Computed values

With r2SCAN, we obtain for ordered Ba0.5Ca0.5HfO3 (space group No. 121) (remark: doubtful) a hole effective mass mh* harmonically averaged over directions of 1.352 mₑ.

Calculations on ordered Sc0.5In0.5N (space group No. 6) (under uniaxial strain of +1.5% in the [100] direction) with PET-OMat-S (machine-learned potential) yield a V/N of 12.4 Å3/atom.

Calculations on ordered Cd0.5Hg0.5S (space group No. 46) with AM05 yield a calculated band-gap energy of 0.40 eV.

Calculations on Lu2ScAlO6 (space group I4/m) (at 8 GPa) with PBEsol yield a V/N of 10.4 Å3/atom.

Calculations on ordered Ge0.5Si0.5O2 (space group No. 65) (biaxial ε∥ = -0.75%, (001) plane) with PBE yield a maximum first-shell O–neighbour separation r_max of 1.935 angstrom and a strain along the (001) plane normal of 0.441 %.

With r2SCAN, we obtain for RbFeTe2 (space group C2/c) (-0.75% biaxial strain in the (100) plane) a largest on-site spin moment of 3.306 Bohr magnetons.

Calculations on a sheet of Bi3SbTe6 (+0.8% biaxial strain in its plane) with PBEsol yield an elastic strain energy of 0.902 meV per atom and a mean in-plane stress (σxx + σyy)/2 (negative in compression) of 0.566 N/m.

Calculations on Al4Se3S (space group P3m1) with r²SCAN+D3(BJ) yield a ΔHf of -0.87 eV atom⁻¹.

Calculations on Al2 P3 Sc1 (space group No. 187) with PET-OMAD-S (machine-learned potential) yield a V/N of 16.7 Å3/atom.

Calculations on Ta3Hf2C5 (space group C2/m) with revTPSS yield a V/N of 11.5 Å3/atom.

Calculations on ordered AlP0.25As0.75 (space group No. 160) (biaxial ε∥ = -1.5%, (0001) plane) with PBEsol yield an elastic strain energy of 5.758 meV per atom and an average of the two in-plane principal stresses (tension taken as positive) of -2.675 GPa.

Calculations on Br1 Cl5 Cs6 (space group No. 65) with PBE (remark: doubtful: it includes the strain energy of another functional's geometry) yield a ΔHf of -1.91 eV atom⁻¹.

With HSE06@PBE, we obtain for InGaN2 (space group P3m1) (-1.5% uniaxial strain along [1-100]) a calculated min. direct gap of 1.303 eV. In experiments on In0.5Ga0.5N (alloy, wurtzite, P63mc), the band gap is 1.75 eV (film, 295 K, optical absorption).

With PBEsol, we obtain for ordered In1.5Al0.5O3 (space group No. 8) a ρ of 6.384 g cm⁻³, an average distance from each atom to its closest neighbor of 1.994 angstrom, an a-axis lattice constant of 11.75 angstrom, a lattice constant b of 3.198 angstrom, a lattice parameter c of 6.677 angstrom and a lattice angle β of the conventional cell of 104.2 degrees.

With PBEsol, we obtain for Au4 P4 Pb1 Si1 (space group No. 38) an a-axis lattice constant of 10.91 angstrom, a lattice constant b of 3.183 angstrom, a lattice parameter c of 11.41 angstrom, a ρ of 9.614 g cm⁻³ and an average distance from each atom to its closest neighbor of 2.336 angstrom.

Calculations on Ti4CrN5 (space group R-3m) (at 12 GPa) with PBE yield a relative volume change of -4.014 %.

With PBEsol, we obtain for Ge1 Pd1 Pt3 Si3 (space group No. 6) (under uniaxial strain of -3.6% in the [010] direction) a calculated band-gap energy of 0.00 eV.

Calculations on Al1 I3 O9 (space group No. 173) with PBEsol yield a V/N of 13.7 Å3/atom.

Calculations on Bi1 Li6 O8 Sb1 (space group No. 3) with PBEsol yield a V/N of 9.9 Å3/atom.

With PBE, we obtain for Br2 Li4 Se2 Sr1 (space group No. 123) a V/N of 26.1 Å3/atom.

With PBE, we obtain for Hf1 O4 Pb2 (space group No. 139) (external pressure of 4 GPa) a lowest zone-center optical phonon frequency (negative if imaginary) of -89.45 cm-1 and an average high-frequency dielectric constant of 7.075.

Calculations on Al2 C4 Ta3 Ti3 (space group No. 164) (biaxial ε∥ = -0.8%, (11-20) plane) with PBE yield a V/N of 13.0 Å3/atom.

Calculations on Al1 Co1 La2 O6 (space group No. 123) with PBEsol (remark: doubtful) yield a net magnetic moment μ of 0.12 μB/atom.

With AM05, we obtain for AlB2-type ZrB2 (biaxial ε∥ = -3.6%, (0001) plane) a density of electronic states g(E) within roughly 0.2 eV on either side of the Fermi level of 0.091 states/eV per atom, an elastic strain energy of 49.60 meV per atom and an average of the two in-plane principal stresses (tension taken as positive) of -23.23 GPa.

Calculations on Li2InPb (space group Fm-3m) with SevenNet-l3i5 (machine-learned potential) (remark: without LO-TO splitting) yield a highest optical phonon frequency at Γ of 222 cm-1.

Calculations on Co1 Ga4 Th1 (space group No. 63) with r2SCAN yield an a-axis lattice constant of 4.139 angstrom, a lattice constant b of 15.61 angstrom, a lattice parameter c of 6.556 angstrom, a ρ of 8.938 g cm⁻³, an average distance from each atom to its closest neighbor of 2.554 angstrom and a shortest Ga–X distance (X in the first shell) of 2.312 angstrom.

With PBEsol, we obtain for cubic LuCu5 (biaxial ε∥ = +2%, (001) plane) a ρ of 9.838 g cm⁻³, an average distance from each atom to its closest neighbor of 2.544 angstrom, a shortest Cu–X distance (X in the first shell) of 2.409 angstrom, a maximum first-shell Cu–neighbour separation r_max of 3.001 angstrom and a strain along the (001) plane normal of -2.327 %.

Calculations on SiGe (space group Pmc21) with LDA yield a polycrystalline shear modulus in the Voigt-Reuss-Hill approximation of 61.87 GPa and a VRH-averaged elastic modulus E of 149.6 GPa.

With PBEsol, we obtain for ordered Hg0.5Zn0.5S (space group No. 156) (remark: doubtful: the gap is so narrow that the bands may be inverted) a me* of 0.05 mₑ.

Calculations on Hf1 Mo1 N2 (space group No. 187) with PBEsol yield a density of electronic states g(E) within roughly 0.2 eV on either side of the Fermi level of 0.617 states/eV per atom and an avg. Fermi velocity vF of 2.836 10⁵ m/s.

Calculations on Co3 Fe1 (space group No. 12) with SevenNet-0 (machine-learned potential) yield a V/N of 11.1 Å3/atom.

Calculations on Ga4Al2Sb2PN3 (space group Pm) (+2.4% uniaxial strain along [001], other dimensions held) with PBEsol yield an average distance from each atom to its closest neighbor of 2.095 angstrom, a shortest Sb–X distance (X in the first shell) of 2.567 angstrom and a maximum first-shell Sb–neighbour separation r_max of 2.793 angstrom.